{"formula": "CaCoF6", "sg": "R-3m", "xc": "PET-OMat-S (machine-learned potential)", "C11 [GPa]": 24.49, "C12 [GPa]": 78.17, "C13 [GPa]": 52.75, "C33 [GPa]": 149.0, "C44 [GPa]": 13.70}
{"formula": "C3H20N4S10", "sg": "No. 42", "xc": "SevenNet-l3i5+D3(BJ) (machine-learned potential)", "volume [Å³/atom]": 13}
{"formula": "Ba2SrCl6", "sg": "P-62m", "xc": "SevenNet-l3i5 (machine-learned potential)", "C44 [GPa]": 15.28, "Voigt-Reuss-Hill Poisson ratio ν_VRH": 0.322, "longitudinal sound speed in the polycrystalline material [km/s]": 3.765, "shear sound speed (polycrystalline) [km/s]": 1.928, "θD from the mean sound velocity [K]": 209.8}
{"formula": "CuNi4Nd", "sg": "No. 65", "case": "under biaxial strain of -1.5% in the (001) plane", "xc": "PET-OMat-S (machine-learned potential)", "ΔE vs. the undeformed cell [meV per atom]": 4.894, "mean in-plane stress σ∥ (positive = tensile) [GPa]": -3.796}
{"formula": "Ru3W2Ta3", "sg": "No. 44", "xc": "N12", "remark": "doubtful: it includes the strain energy of another functional's geometry", "formation energy from the elements [eV per atom]": 0.0}
{"formula": "CdGdAsO", "sg": "No. 129", "case": "-2.4% equibiaxial strain in (001), other strain components zero", "xc": "DFT-PBEsol", "computed band gap Eg [eV]": 0.8}
{"formula": "TiMnCu2S4", "sg": "No. 42", "xc": "SevenNet-0+D3(BJ) (machine-learned potential)", "volume [Å³/atom]": 18}
{"formula": "PtNiMg4S8", "sg": "No. 12", "case": "+1.6% strain along the [100] axis, no transverse cell relaxation", "xc": "PBEsol+DMFT", "maximum long-time d-shell magnetic moment in the paramagnetic phase [Bohr magnetons]": 0.163, "largest instantaneous d-shell moment m_inst [Bohr magnetons]": 1.138, "quasiparticle mass enhancement": 1.107}
{"formula": "W3TiS7Te", "sg": "No. 156", "xc": "TASK", "density of states within about 0.4 eV of the Fermi energy [states/eV per atom]": 0.153}
{"formula": "SrGe2Te3", "sg": "No. 164", "xc": "PET-OMat-S (machine-learned potential)", "compression modulus [GPa]": 43}
{"formula": "Pt3Pd3Ge8", "sg": "No. 10", "xc": "PET-OMat-S (machine-learned potential)", "formation energy from the elements [eV per atom]": -0.3}
{"formula": "LaAlSe3", "sg": "Pm-3m", "xc": "HLE17", "density of states within about 0.2 eV of the Fermi energy [states/eV per atom]": 0.223}
{"formula": "C9H8BrNO2", "sg": "No. 2", "case": "at 8 gigapascals", "xc": "r2SCAN+D4", "remark": "doubtful", "effective mass of electrons [m_e]": 2.90}
{"formula": "V2Sb", "sg": "No. 139", "xc": "RPA@r2SCAN", "formation energy from the elements [eV per atom]": -0.1}
{"formula": "Sc3SiS2", "sg": "No. 71", "case": "under biaxial strain of +1% in the (001) plane", "xc": "DFT-PBEsol", "density of states within about 0.2 eV of the Fermi energy [states/eV per atom]": 0.311, "ΔE vs. the undeformed cell [meV per atom]": 2.174, "mean in-plane stress σ∥ (positive = tensile) [GPa]": 1.913}
{"formula": "AlCo8NbTi2", "sg": "No. 69", "case": "under biaxial strain of +2% in the (001) plane", "xc": "DFT-HSE06", "computed band gap Eg [eV]": 0.0}
{"formula": "ordered Mg0.125Cd0.5Zn0.375S", "sg": "No. 156", "case": "-1.6% strain applied along the [0001] axis", "xc": "DFT-PBEsol", "volume [Å³/atom]": 22}
{"formula": "C3Se8", "sg": "No. 2", "case": "at 1 gigapascals", "xc": "r2SCAN+D3(BJ)", "computed band gap Eg [eV]": 1.1}
{"formula": "Mo3V3Ge2", "sg": "No. 25", "xc": "DFT-r2SCAN", "density of states within about 0.2 eV of the Fermi energy [states/eV per atom]": 0.396}
{"formula": "C14H12Cl6Si2", "sg": "No. 2", "case": "under biaxial strain of +1.5% in the (001) plane", "xc": "HSE06+D3", "volume [Å³/atom]": 14, "lab value": "unstrained C14H12Cl6Si2 (P-1): volume = 13.78 Å³/atom (293 K, diffraction)"}
{"formula": "HfCrNaO4", "sg": "No. 26", "xc": "PBE+U", "magnetization M [μB/atom]": 0.4}
{"formula": "La8Pt2Se2TeS3", "sg": "C2/m", "case": "-1.5% biaxial strain in the (100) plane", "xc": "HISS", "computed band gap Eg [eV]": 0.0}
{"formula": "Au8Fe3", "sg": "No. 12", "xc": "DFT-HSE06", "density of states within about 0.4 eV of the Fermi energy [states/eV per atom]": 0.255, "degree of spin polarisation around EF [%]": -13.97, "largest on-site spin moment [Bohr magnetons]": 3.632}
{"formula": "GaAg2Ca3", "sg": "No. 123", "case": "under biaxial strain of -2% in the (100) plane", "xc": "HISS", "volume [Å³/atom]": 25}